DFT results

1. bare C54-TiSi2(001), reaction BuPO3H2 → O2P(OH)Bu* + H* (by O-H scission; BuPO3H2 = butylphosphonic acid), 1.57 nm² cell: r²SCAN+rVV10 (remark: the slab has a lower form) O–H separation at the saddle point for the bond that breaks 1.29 Å, lower bound on the imaginary frequency of the transition state 1137 cm^-1, ZPE(TS) − ZPE(separated reactants) -0.15 eV
2. bare Ru(0001) versus methylated amorphous SiO$_{2}$ (a model of SiOCH), with 2.8 Si-CH$_{3}$ and 1.4 OH per nm², initial uptake of tricarbonyl(trimethylenemethane)ruthenium after the inhibitor (dimethylamino)trimethylsilane (100 Pa; a layer with a one-molecule gap in each cell wherever it stays, which leaves SiOCH with none), precursor at 10 Pa: transition-state theory on rev-vdW-DF2//r²SCAN+rVV10 (no better than guessing on published processes) (remark: this method missed its lab check on sticking probabilities; first steps on ideal surfaces, not a film's selectivity; one patch of a glass that a learned potential made; the slab may have a lower form; this approach missed its lab check on selectivity; uptake on Ru(0001) may be too high; uptake on SiOCH may be too low) decadic logarithm of the uptake rate ratio r(Ru(0001))/r(SiOCH) at 150 °C 11.3
3. gas-phase ligand-exchange reaction HfI$_{4}$ + AlH(CH$_{3}$)$_{2}$ → HfHI$_{3}$ + Al(CH$_{3}$)$_{2}$I: ωB97X-D3(BJ) bond length r(Hf–I) (reactant 1, reacting bond) 2.64 Å, Mayer bond order of the first reactant's reacting hafnium–iodine bond 1.26, q$_{Hirshfeld}$(Hf) in the first reactant 0.39 e, Al–H bond length (reacting bond, second reactant) 1.59 Å, Mayer bond order of the reacting Al-H bond in the second reactant 0.94, aluminum partial charge in reactant 2 (Hirshfeld scheme) 0.55 e
4. lone nickel adatom on monolayer WSe$_{2}$: transition-state theory on HSE06//r²SCAN+rVV10 with r²SCAN+rVV10's prefactor (remark: the same calculation in r2SCAN+rVV10 missed its lab check on barriers) hopping rate per path in the easiest direction at 25 °C 0.00029 s⁻¹, hopping rate per path in the easiest direction at 100 °C 0.55 s⁻¹, hopping rate per path in the easiest direction at 250 °C 3000 s⁻¹, hopping rate per path in the easiest direction at 400 °C 360000 s⁻¹
5. Si DB with N_2O backbonding near the Si$_{2}$N$_{2}$O/Si(001) interface, 3.5 Å into the amorphous Si2N2O from interface 1, total charge 0, reaction: Si-H + HF → Si-F + H2: HISS + transition-state theory with a kT/h prefactor (remark: one path at one site in one model; the products have a lower arrangement; not checked against measurements) zero-point-corrected log10 of the reverse reaction rate in s⁻¹ at 125 °C -12.6, zero-point-corrected log10 of the reverse reaction rate in s⁻¹ at 400 °C -2.0
6. diamond cubic silicon (Fd$\bar{3}$m), substitutional palladium impurity neighboring hydrogen in an interstitial position, net spin 0 μB at charge +1 and 1 μB at charge 0: r²SCAN + one-dimensional multiphonon theory with HSE06 coupling (remark: the carrier changes its orbital on the way; from an extrapolated curve; other routes probably dominate; such values missed their lab check badly, and real capture can be far faster) direct multiphonon electron capture cross-section at 300 K, charge state +1 1.1e-21 cm²
7. cubic Cu (copper) (Fm$\bar{3}$m), substitutional antimony impurity: r2SCAN relaxation volume V$_{rel}$ calculated with a supercell of 216 lattice sites 11.8 Å^3, nearest defect atom–Cu distance 2.62 Å, Bader charge of the Sb defect atom 0.07 e
8. trivalent silicon defect bonded to three carbon atoms near the interface of SiO$_{2}$ on the polar faces of 4H-SiC, 0.8 Å into the 4H-SiC from interface 1, the Si face, (0001), of 4H-SiC against SiO2, total charge +1, reaction: Si-H + H on an anion → bare Si + H2: HSE06 + transition-state theory with a kT/h prefactor (remark: one path at one site in one model; the H2 is bound to the site; this method missed its lab check) log10 of the ZPE-corrected forward rate constant in s⁻¹ at 125 °C 3.8, log10 of the ZPE-corrected forward rate constant in s⁻¹ at 400 °C 7.7, zero-point-corrected log10 of the reverse reaction rate in s⁻¹ at 125 °C 9.6, zero-point-corrected log10 of the reverse reaction rate in s⁻¹ at 400 °C 11.2
9. electron-induced heterolytic cleavage GeOI$_{2}$ → GeI$_{2}$⁺ + O⁻ in the gas phase: B2GP-PLYP-D3(BJ)//ωB97X-D3(BJ) (remark: not checked against measurements) 0 K thermochemical limit for the reaction 11.09 eV
10. Cl$_{2}$ on an initially clean (110) surface of RuAl, coverage 1.00 per nm², reacted: split into 2 × Cl (on Al and Ru), 1 Cl-Cl bond opened: r²SCAN+rVV10 d$_{min}$(Cl_ads-Ru_surf) 2.46 Å, d$_{min}$(Cl_ads-Al_surf) 2.38 Å
11. CuAl (C2/m), W on Al's site, the 4i Al site whose nearest neighbor is Cu at 2.50 Å, cell with β = 125°: PBEsol + defect scattering theory (remark: not checked against measurements) Tr(Δρ$_{0}$)/(3c) (c → 0) 38.4 μΩ cm per at.%
12. dissociative electron attachment to gas-phase Si(SiH$_{3}$)F$_{2}$ yielding F⁻ and Si(SiH$_{3}$)F: B2GP-PLYP-D3(BJ)//ωB97X-D3(BJ) (remark: not checked against measurements) 0 K thermochemical limit for the reaction 2.08 eV
13. bare WC(0001), ending in W, surface C atom (bonded to 6 W; 1.4 Å below the surface's top heavy atom; one of 12 alike): r²SCAN+rVV10 C-W bond length (min) 2.16 Å, largest bond length d(C–W) 2.21 Å
14. gas-phase dissociative electron attachment e⁻ + SiH3(SMe) → SiH3⁻ + SMe: CCSD(T)//ωB97X-D3(BJ) (remark: not checked against measurements) 0 K thermochemical limit for the reaction 2.18 eV
15. Hf3Al2 (P42/mnm): optB88-vdW//rev-vdW-DF2 (remark: not checked against measurements) free energy of formation at 200 °C from harmonic phonons -0.311 eV/atom, free energy of formation at 300 °C from harmonic phonons -0.309 eV/atom, free energy of formation at 400 °C from harmonic phonons -0.307 eV/atom
16. InGaZnO$_{4}$ with an amorphous structure, O atom (neighbours Ga at 1.84 Å (which has 4 O), Zn at 1.89 Å (2 O), Zn at 1.98 Å (4 O); 3.25 Å from the defect) at an O vacancy holding one H (charge +1; as H on metal; the missing O was bonded to 1 Ga and 2 Zn; nearest metals Zn at 1.8 Å, Zn at 2.6 Å, Ga at 3.5 Å, Zn at 3.6 Å and Zn at 3.6 Å): r²SCAN ΔSCF (remark: not checked against measurements; a learned potential made the glass; includes a lasting rearrangement of the glass; without the cell's charged background, about 0.2 eV higher per unit of positive charge) O 1s core-level binding energy shift relative to the O average in the defect-free film 0.74 eV
17. gaseous RhF(CO)2, name: dicarbonylfluororhodium: binary-encounter-Bethe (BEB) theory on Hartree-Fock orbitals with an ωB97M-V threshold (remark: not checked against measurements; Hartree-Fock's electronic state may differ from DFT's) total ionisation cross section σ$_{ion}$ for 70 eV electrons 10.2 Å², total ionisation cross section σ$_{ion}$ for 100 eV electrons 10.7 Å², total ionisation cross section σ$_{ion}$ for 200 eV electrons 9.41 Å², total ionisation cross section σ$_{ion}$ for 500 eV electrons 6.03 Å², total ionisation cross section σ$_{ion}$ for 1000 eV electrons 3.79 Å²
18. gas-phase reaction AsCl2(NEtMe) → AsCl2 + NEtMe: ωB97M(2)//PBE0-D3(BJ) (remark: not checked against measurements) bond dissociation enthalpy (BDE) at 298 K 260.6 kJ/mol
19. β-silicon nitride, magnesium-on-silicon substitution neighboring hydrogen in an interstitial position, charge 0, spin 1/2, about Cs symmetry, nucleus: Mg with 4 N at 1.92 to 2.07 Å and 1 H at 2.12 Å, part of the defect, 1.94 Å from the atom with the most spin: HSE06 (remark: the isotropic part lacks core polarization) smallest-magnitude principal value of the ²⁵Mg hyperfine tensor 3.22 MHz, intermediate-magnitude principal value of the ²⁵Mg hyperfine tensor 3.56 MHz, ²⁵Mg principal hyperfine coupling constant of largest magnitude 3.81 MHz
20. CNH$_{2}$* → NH$_{2}$* + C* on Mo(110): r²SCAN+rVV10//rev-vdW-DF2 (remark: not checked against measurements) reaction energy with each species adsorbed separately -0.89 eV
21. ScCd7 (Cmcm), r2SCAN structure, axes a < c < b: HSE06 + Boltzmann transport with a constant mean free path (remark: not checked against measurements) orbital contribution to the transverse MR ratio (3-axis avg., B·λ = 100 T·nm) 4.2 %, orbital contribution to the transverse MR ratio (3-axis avg., B·λ = 1000 T·nm) 83 %, orbital contribution to the longitudinal magnetoresistance at Bλ = 100 T nm, averaged over x, y and z 2.3 %, orbital contribution to the longitudinal magnetoresistance at Bλ = 1000 T nm, averaged over x, y and z 34 %
22. amorphous In-Ga-Zn-O (In:Ga:Zn = 1:1:4), Zn atom (bonded to 4 O; to 5 O without the defect; 2.42 Å from the defect) at an O vacancy (charge 0; the missing O was bonded to 2 In and 2 Zn; nearest metals In at 1.8 Å, In at 2.2 Å, Zn at 2.4 Å, Zn at 3.0 Å and Zn at 3.4 Å): r2SCAN (remark: not checked against measurements; a learned potential made the glass; it may ionize in a larger cell; with the core hole its sign may differ) initial-state Zn 1s core-level shift (CLS) from the mean Zn binding energy in the defect-free film 0.00 eV, initial-state ΔBE(Zn 1s) vs. the same atom without the defect 0.33 eV
23. orthorhombic IrPdB (Fdd2), axes c < a < b: r2SCAN cell length a 8.793 Å, unit-cell parameter b 10.175 Å, c 6.645 Å; vs experimental value: a = 8.771, b = 10.131, c = 6.621 Å (diffraction, on the paper's own axes)
24. scission of CH$_{3}$CHCHCH* into CH$_{3}$CCHCH* and H* on the (011) face of PtSi terminated by Si (axes b < a < c): harmonic transition-state theory on optB88-vdW//rev-vdW-DF2 (remark: the same calculation in rev-vdW-DF2 missed its lab check on barriers; the barrier may be too low, as DFT didn't follow the whole path) 200 °C forward rate constant, log10(k/s⁻¹) -0.6, 300 °C forward rate constant, log10(k/s⁻¹) 1.7, 400 °C forward rate constant, log10(k/s⁻¹) 3.4, log10 k$_{b}$ (s⁻¹ per site, unit coverages) at 300 °C 2.4
25. HF-modified α-MoO$_{3}$(010) (5.4 molecules/nm² adsorbed on the bare surface), 1.29 nm² cell: r²SCAN+rVV10 (remark: a rebuilt layer, which a real surface needn't reach; the slab may be too thin) avg. Bader partial charge prior to modification, surface Mo binding 1 added F 2.80 e, ⟨q$_{Bader}$⟩ after modification, surface Mo coordinated by 1 added F 2.90 e, d$_{bb}$(Mo–O), mean over intact back bonds, before modification, surface Mo bonded to 1 added F 1.952 Å, avg. Mo-O back bond length, modified surface, intact bonds, surface Mo with 1 added F 1.898 Å
26. wurtzite-phase Zn$_{0.67}$Mg$_{0.33}$O with an uncompensated oxygen vacancy concentration of 6.25% of O sites, stress-free, one quasi-random Zn32Mg16O45 cell, single domain: HSE06 (remark: not checked against measurements) piezoelectric coefficient e$_{33}$ 1.17 C/m2, piezoelectric coefficient e$_{31}$ -0.48 C/m2, piezoelectric coefficient e$_{15}$ -0.31 C/m2, e$_{31}$,f -1.04 C/m2
27. HfBr$_{4}$-adsorbed hydroxylated m-HfO$_{2}$ ($\bar{1}$11) surface, 2.3 bridging and 2.3 terminal OH groups/nm², coverage 0.76 per nm², reacted: split into HfBr3 (on Hf and O) and Br (on Hf), 1 Br-Hf bond opened: ωB97M-V//r²SCAN+rVV10 (remark: not checked against measurements; other products may be lower) E$_{ads}$ for reactive adsorption from the gas phase (negative if exothermic) -3.47 eV
28. gaseous 2-C5F8⁺, doublet, cation of: octafluoro-2-pentyne: ωB97X-D3(BJ) C-F bond length (min.) 1.284 Å, greatest internuclear distance among the carbon–fluorine bonds 1.331 Å, r$_{min}$(C–C bond) 1.214 Å, maximum C-C bond length 2.127 Å
29. MgHg2 (I4/mmm), r2SCAN structure: r²SCAN + spin-orbit coupling + Boltzmann transport with a constant relaxation time (remark: the same calculation in r2SCAN missed its lab check on Hall coefficients for a constant mean free path; a component's sign depends on the scattering that is assumed) weak-field ordinary Hall coefficient at 295 K with the magnetic field along the a axis -1.72 ×10⁻¹⁰ m³/C, ordinary Hall resistivity per unit field ρ$_{H}$/B at 295 K for weak B along c (negative for electron-like conduction) -2.85 ×10⁻¹⁰ m³/C, low-field ordinary Hall constant at 295 K, averaged over field directions (positive if hole-like) -2.10 ×10⁻¹⁰ m³/C
30. alpha-alumina, hydrogen in an interstitial position neighboring the oxygen self-interstitial, charge +1, C1 symmetry: RPBE at r²SCAN's lattice minimum H-O bond distance at the defect in the 80-site cell with one k-point 1.070 Å, d(H···O) to the closest acceptor faced by the defect H (80-site supercell, 1 k-point) 1.319 Å, O–H bond length (2nd shortest at the defect, 80-site supercell, single k-point) 1.319 Å
31. bare W(110), reaction HfCp(NMe2)3 → C11H22HfN3* + H* (by C-H scission; HfCp(NMe2)3 = (cyclopentadienyl)tris(dimethylamido)hafnium) at a full inhibitor layer of benzenethiol (bound by PhSH → C6H5* + S* + ½ H2; 2.0 per nm²), less one molecule per cell,, 1.48 nm² cell: r²SCAN+rVV10 (remark: not checked against measurements) transition-state energy relative to the separated reactants -1.02 eV, ΔE‡ (from the adsorbed state) 0.76 eV, increase in TS energy caused by the inhibitor, relative to the uninhibited surface, each at its best site 2.19 eV, reaction energy with the products still adsorbed, referenced to the separated reactants -1.94 eV
32. gas-phase reaction Si(OCH3)3(CH2CH2CH3) + SiH3OH → Si(OCH3)2(OSiH3)(CH2CH2CH3) + CH3OH, second reactant: a molecular model of a lone silanol, in its smallest model; surface modeled: silica: transition-state theory with Eckart tunneling on ωB97M-V//ωB97X-D3(BJ) (remark: not checked against measurements) log10 of the high-pressure-limit rate constant (cm³ molecule⁻¹ s⁻¹) at 100 °C -26.7, log10 of the high-pressure-limit rate constant (cm³ molecule⁻¹ s⁻¹) at 200 °C -24.5, log10 of the high-pressure-limit rate constant (cm³ molecule⁻¹ s⁻¹) at 300 °C -23.0, log10 of the high-pressure-limit rate constant (cm³ molecule⁻¹ s⁻¹) at 400 °C -21.9